Simulation summary

SevenNet-0 (machine-learned potential) predicts that Cu2HgGeSeTe3 (Cm) has a formation energy per atom of -0.17 eV/atom.
HSE06 hybrid DFT predicts that tetragonal Cr1 Pd6 Ru1 (P4/mmm) (remark: doubtful) has a formation energy per atom of -0.11 eV/atom.
PET-OMat-S (machine-learned potential) gives trigonal In2 Ni1 Sn1 (P3m1) a formation energy per atom of 0.01 eV/atom.
RPA@r²SCAN gives tetragonal Ag1 Li1 O4 S1 (I4̄) (remark: doubtful: it includes the strain energy of another functional's geometry) a formation energy per atom of -1.51 eV/atom.
PBEsol+D3(BJ) predicts that tetragonal Ca1 Cu1 O1 Se1 (P4/nmm) has a formation energy per atom of -1.16 eV/atom.
DFT (PBEsol) predicts that tetragonal Ir2 Pd1 Ta3 (P4/mmm) has a formation energy per atom of -0.50 eV/atom.
PET-OMat-S (machine-learned potential) gives tetragonal Ge1 Ir4 La2 Si3 (P4̄m2) a formation energy per atom of -0.98 eV/atom.
mBEEF gives tetragonal Ba2 Cd1 In7 (P4̄m2) a formation energy per atom of -0.50 eV/atom.
WC predicts that CrIr2Ge (Fm-3m) has a formation energy per atom of -0.01 eV/atom.
DFT (PBEsol) gives NaYCl2Br2 (R3m) a formation energy per atom of -1.96 eV/atom.
MACE-MPA-0 (machine-learned potential) gives cubic Si1 W1 (P2₁3) a formation energy per atom of -0.20 eV/atom.
DFT (PBEsol) predicts that tetragonal Mn1 Nb2 Ru3 (P4/mmm) (remark: not the ground state) has a formation energy per atom of -0.14 eV/atom.
r2SCAN meta-GGA gives RuIr2AgCu4 (R-3m) a formation energy per atom of 0.31 eV/atom.
HSE06 hybrid DFT gives orthorhombic ordered GaP₀.₈₇₅As₀.₁₂₅ (Fmm2) (remark: doubtful: it includes the strain energy of another functional's geometry) a formation energy per atom of -0.50 eV/atom.
DFT-LDA gives Heusler TiCo2Al (Fm-3m) (remark: doubtful) a formation energy per atom of -0.70 eV/atom. In the lab, it shows a formation enthalpy of -220 kJ/mol (powder, 298 K, high-temperature direct synthesis calorimetry).
r2SCAN meta-GGA gives hexagonal Co3 Ta1 (P6₃/mmc) a formation energy per atom of -0.07 eV/atom.